Calculated properties

LiOH (space group P4/nmm) / r²SCAN / magnetic moment: 0.0 μB per atom
Sn in siliceous STF zeolite containing 2 Ge / our DFT code (PBE-D3) / BE of CH₃CN: 78.3 kJ/mol / ρ_calc: 2.03 g cm⁻³ / diameter of the largest sphere that can pass through the pores: 4.4 Å
ZnTe, doped with 10^17.9 cm⁻³ As, grown at 1000 °C with anion share 0.1 / VASP (PBEsol) / base-10 logarithm of the hole concentration per cm³: 18.36 / log10 of the compensating charge concentration in cm⁻³: 14.73 / decimal logarithm of the solubility in atoms per cubic centimetre: 20.55 / thermodynamic supersaturation: -1.22 eV
Cs₄Sb₂O₅ (space group Cm, no. 8) / r²SCAN / ΔEf: -1.6 eV atom⁻¹
alpha-lithium gallate / DD-r2SCANH with spin-orbit coupling / DD-r2SCANH minimum direct gap minus fundamental gap: 0.21 eV
cobalt (space group Fm-3m, no. 225), (111) surface plane, no spin / PBE / surface energy per unit area: 2.5 J/m^2 [experiment: Co (Fm-3m): mean surface energy 2.282 J/m² (high temperature, near melting point)]
KAcSiSe4 (space group P21) / r2SCAN+rVV10 / magnetic moment: 0.0 μB per atom
B2 cesium chloride / r2SCAN+rVV10 / crystal density: 4.10 g cm⁻³ / cohesive energy per atom: 3.39 eV atom⁻¹ [experiment: density 3.95 g/cm³ (initial density of shock specimen), cohesive energy 649 kJ/mol (enthalpy of atomization)]
cotunnite (lead chloride) / HSE06 / calculated smallest direct gap: 4.97 eV [experiment: band gap 4.86 eV (probably a direct gap, at an unstated temperature, from optical spectra, on microcrystals embedded in NaCl)]
ordered PbGe₀.₅Si₀.₅O₃ (space group P-31c, no. 163) / r2SCAN+rVV10 / crystal density: 6.96 g cm⁻³ / energy relative to competing phases: 46 meV per atom / cohesive energy per atom: 5.18 eV atom⁻¹
PdHf2S6 (space group P-3m1) / r²SCAN / crystal density: 5.41 g cm⁻³ / energy relative to competing phases: 43 meV per atom / cohesive energy per atom: 5.11 eV atom⁻¹
hafnium nickel phosphide (HfNiP) (space group Pnma, no. 62), (012) surface plane / PET-MAD / transition-state energy ETS for dissociative adsorption of NH₃ (ML force field for both relaxation and energies): -0.93 eV / adsorption energy of intact NH₃ from a machine-learned potential, with geometries optimized by the same potential: -1.57 eV / co-adsorption energy of neighbouring NH₃ fragments from a machine-learning interatomic potential at its own optimised geometries: -2.27 eV
cesium lead oxide (Cs₂PbO₂) (space group P2₁/c, no. 14) / r2SCAN+rVV10 / ΔEf: -1.4 eV atom⁻¹
Sc2CBr2 (space group P3m1) / r2SCAN+rVV10 / interlayer sliding barrier: 1.00 meV Å⁻²
RhCu2Be2 (space group Cmmm) / r²SCAN / crystal density: 7.90 g cm⁻³ / energy relative to competing phases: 54 meV per atom / cohesive energy per atom: 4.48 eV atom⁻¹ / DOS at EF: 0.29 per eV per atom
calcium lanthanum platinum germanide (CaLa₂PtGe₂) (space group P2₁/m, no. 11) / r²SCAN / majority-minus-minority spin polarisation of the current: 0.0 %